DFT results

Q: What does GW (G0W0@PBE) give for WMoS2Se2 (Cm) (+0.8% uniaxial strain along [010])?
A: The calculated energy gap is 1.2 eV.
When WMoS2Se2 (alloy, P63/mmc) is measured, the optical gap is 1.74 eV (nanostructure, UV-Vis absorbance).

Q: What does DFT (LDA) give for tetragonal ordered AlP0.2As0.8 (I-4, #82)?
A: The cell volume per atom is 22 Å³ per atom.